Within r2SCAN meta-GGA, Rb2NbO3F in I4mm is found to have a formation energy of -2.79 eV/atom.
Al4Ir3Rh in I4/mmm, No. 139 was studied in optB88-vdW, where its calculated band gap equals 0.00 eV.
Within r2SCAN meta-GGA, PtAs2 in Pa-3 (remark: doubtful: it includes the strain energy of another functional's geometry) is found to have a formation energy of -0.59 eV/atom. Measurements on PtAs2 (Pa-3) find a formation enthalpy of -175.7 kJ/mol (powder, 298 K, torsion effusion decomposition pressures).
Within SevenNet-0 (machine-learned potential), AlIn3O6 in P-6m2, No. 187 is found to have a volume of 12.7 Å³/atom.
A Sb dopant on a Bi site in BaBiLi in P63/mmc, No. 194 (1 out of 8) was studied in HSE06 hybrid DFT (remark: doubtful: it includes the strain energy of another functional's geometry), where its substitution energy equals -0.31 eV.
Within N12-SX, a Ge dopant on a Bi site in demicheleite-(Cl) (BiClS) (1 out of 8) is found to have a calculated gap between filled and empty levels of 1.327 eV, a net spin moment of the cell of 1 μB and a largest spin moment on one atom of 0.313 μB.
Within DFT (PBEsol), the Pb2SSe(001) surface in I41/amd, No. 141 (9.0 Å thick) is found to have an ionization energy of 4.36 eV.
Within HSE06 hybrid DFT, a B dopant on a C site in C6Cs2FeMgN6 in Fm-3m, No. 225 (1 out of 12) is found to have a calculated widest gap near the Fermi level of 2.627 eV, a calculated gap between filled and empty levels of 2.066 eV, a net spin moment of the cell of 1 μB and a largest spin moment on one atom of 0.955 μB.
The (101) surface of Ti4Mo in I4/m (8.7 Å film) was studied in r2SCAN+D3(BJ)-ATM, where its surface energy equals 2.53 J/m2.
An ultrathin sheet of MoSSe in R3m, No. 160 (thickness 1 layer) was studied in DFT-LDA (remark: doubtful), where its electron affinity equals 4.55 eV.
Within EV93, a Se dopant on a Br site in Ba2BrH3 in P-3m1, No. 164 (1 out of 9) (remark: doubtful: the k-mesh, or the interpolation on it, may be too coarse) is found to have a net spin moment of the cell of 0.490 μB and a largest spin moment on one atom of 0.026 μB.
Within MS1, Ge3Nb3Ta2Ti in R3, No. 146 is found to have a volume of 17.8 Å³/atom.
Ba4CuAu2 in C2/m was studied in PET-OMat-S (machine-learned potential), where its shear modulus (Hill average) equals 8.02 GPa, its Young's modulus (Hill average) equals 21.12 GPa, its highest zone-centre vibration of the computed cell equals 122.9 cm⁻¹, its Poisson's ratio (Hill average) equals 0.316, its longitudinal speed of sound in a polycrystal equals 2.254 km/s and its transverse speed of sound in a polycrystal equals 1.169 km/s.
the Mo3V3W2(010) surface in Immm, No. 71 (10.9 Å thick) was studied in r2SCAN meta-GGA, where its surface energy equals 3.09 J/m2.
Within SCAN+rVV10, the Br6Cs2Tc(110) surface in Fm-3m, No. 225 (14.8 Å thick) is found to have a density of states within about 0.2 eV of the Fermi level of 1.585 states/eV per atom.
Within r2SCAN meta-GGA, the (010) surface of InAl3P2As2 in Cm (4.0 Å film) is found to have a calculated band gap of 2.37 eV.